First-principles data

Task: estimate the MACE-MPA-0 (machine-learned potential) result for Pt3Fe (space group P4/mmm, No. 123) (biaxially strained by +1.2% in the (001) plane).
Answer: volume per atom 15.1 Å3/atom
As measured, unstrained Pt3Fe (Pm-3m) has a volume of 14.42 Å³/atom (diffraction).